Computed values

compound  space group  case  functional  remark  result  experiment
monoclinic VTiNd2O6(111) slab  P21/c  -  r²SCAN  -  surface energy σ 1.40 J/m^2  -
orthorhombic TiFeMn3N4  Cmm2  -  r²SCAN  -  average volume per atom 11.6 Å3/atom  -
trigonal Ga2BeTe2  P3m1  -  r2SCAN+rVV10  -  E_form -0.31 eV atom⁻¹  -
monoclinic Ni2Sr4O7(100) slab  C2/m  -  r²SCAN  -  surface energy σ 0.68 J/m^2  -
triclinic MoSbS4  P1  -  r2SCAN+rVV10  -  E_form -0.58 eV atom⁻¹  -
K2NiP  P-6m2  (10-10) surface, no spin  r²SCAN  -  surface energy σ 0.30 J/m^2  -
Ti4Mo2Fe7  R-3m  (11-23) surface  r²SCAN  -  surface energy σ 2.69 J/m^2  -
tetragonal AgPt4Mn  P4/mmm  -  r²SCAN  with spin-orbit coupling  energy relative to competing phases 41 meV atom⁻¹  -
trigonal Mn5P2Te2  P-3m1  -  r²SCAN  -  density ρ 5.55 g cm⁻³; energy relative to competing phases 37 meV atom⁻¹; cohesive energy 3.59 eV atom⁻¹  -
orthorhombic MnLi9F10  Cmmm  -  HSE06  -  net magnetization 0.00 μB per atom  -
rhombohedral Fe2O3 (diiron trioxide)  R-3  -  r2SCAN+U  -  average volume per atom 10.7 Å3/atom  Fe2O3 (R-3c): volume 10.06 Å³/atom (diffraction)
monoclinic NbNi2O5  P2  -  r2SCAN+U  -  calculated smallest valence-to-conduction band separation at the same k-point 1.42 eV  -